iridium(III) fluoride in R-3c
functional: PBE
average volume per atom: 12.8 A^3/atom
expt.: volume = 12.13 Å³/atom (diffraction)

CrAsO5 in P4/n
functional: a learned potential, which relaxed it where DFT didn't
volume of the structure optimised with an ML potential alone: 12.00 A^3/atom
MLFF formation energy at the MLFF-optimized geometry: -1.526 eV atom⁻¹
E_hull (ML potential only, no DFT relaxation): 49 meV per atom